DFT results

Cu (Fm-3m) by PBE+D3 -> D(E) averaged from about 0.2 eV below to about 0.2 eV above EF 0.298 states/eV per atom, average band velocity magnitude at EF 10.94 10⁵ m/s, Hill shear modulus 63.87 GPa, Young's modulus E in the Hill approximation 169.6 GPa, polycrystalline Poisson's ratio ν (Hill average) 0.328, speed of sound (longitudinal, polycrystalline) 5.206 km/s [observed: shear modulus 46 GPa (298 K, annealed), Young's modulus 125 GPa (annealed), Poisson's ratio 0.35 (298 K), longitudinal speed of sound 4.76 km/s (polycrystal, 295 K)]
rock-salt cadmium(II) selenide, uniaxial strain ε = +3.6% along [111] by PBEsol (remark: doubtful) -> D(E) averaged from about 0.2 eV below to about 0.2 eV above EF 0.169 states/eV per atom
SnGe (F-43m, cubic) by PBE (remark: doubtful) -> D(E) averaged from about 0.2 eV below to about 0.2 eV above EF 0.060 states/eV per atom
AgCu2 (P-3m1, trigonal) by PBEsol -> D(E) averaged from about 0.2 eV below to about 0.2 eV above EF 0.287 states/eV per atom, average band velocity magnitude at EF 11.29 10⁵ m/s
Ba2TiMnSb4 (I-4m2, tetragonal), shear strain of +2.25% between the [110] and [001] directions by r²SCAN (remark: doubtful) -> D(E) averaged from about 0.2 eV below to about 0.2 eV above EF 0.459 states/eV per atom, spin polarization near the Fermi level -85.03 %, maximum atom-resolved spin moment 3.986 Bohr magnetons
NbWS3Se (P3m1, trigonal) by r²SCAN -> D(E) averaged from about 0.2 eV below to about 0.2 eV above EF 0.448 states/eV per atom
TiVSi2 (R-3m) by r²SCAN -> D(E) averaged from about 0.2 eV below to about 0.2 eV above EF 0.681 states/eV per atom, average band velocity magnitude at EF 2.951 10⁵ m/s
elemental tantalum (Ta) (Im-3m, cubic), +4.5% (110) biaxial strain by TPSS -> D(E) averaged from about 0.2 eV below to about 0.2 eV above EF 1.461 states/eV per atom, average band velocity magnitude at EF 5.409 10⁵ m/s, strain energy Es 58.03 meV/atom, average in-plane stress (tensile positive) 10.18 GPa
ScHf2Nb (Pmm2, orthorhombic), -3% (001) biaxial strain by PBE -> D(E) averaged from about 0.2 eV below to about 0.2 eV above EF 1.054 states/eV per atom, average band velocity magnitude at EF 2.623 10⁵ m/s, strain energy Es 22.43 meV/atom, average in-plane stress (tensile positive) -5.663 GPa
TiMoGe2Si2 (C2, monoclinic) by PBEsol -> D(E) averaged from about 0.2 eV below to about 0.2 eV above EF 0.457 states/eV per atom
LiIn (Fd-3m) by LDA -> D(E) averaged from about 0.2 eV below to about 0.2 eV above EF 0.175 states/eV per atom, average band velocity magnitude at EF 6.150 10⁵ m/s
cubic perovskite NdNiO3 by PBE -> D(E) averaged from about 0.2 eV below to about 0.2 eV above EF 1.661 states/eV per atom, spin polarization near the Fermi level 88.21 %, maximum atom-resolved spin moment 2.860 Bohr magnetons [observed: NdNiO3 (perovskite, Pnma): ordered moment 0.8 μB (for Nd, 0.2 K, small-moment Nd site)]
B2NAs (P-6m2, hexagonal), with the lattice vectors of B2NP by r²SCAN -> D(E) averaged from about 0.2 eV below to about 0.2 eV above EF 0.010 states/eV per atom
elemental ruthenium (Ru) (Im-3m, cubic) by PBEsol -> D(E) averaged from about 0.2 eV below to about 0.2 eV above EF 1.865 states/eV per atom, energy relative to hcp 664.2 meV/atom
CoPdSi2 (P21), +1.2% uniaxial strain along [100] by r²SCAN -> D(E) averaged from about 0.2 eV below to about 0.2 eV above EF 0.399 states/eV per atom, strain energy Es 0.709 meV/atom, uniaxial stress (tension positive) 1.488 GPa
WTiSi2 (Pmc2_1, orthorhombic) by PBE -> D(E) averaged from about 0.2 eV below to about 0.2 eV above EF 0.715 states/eV per atom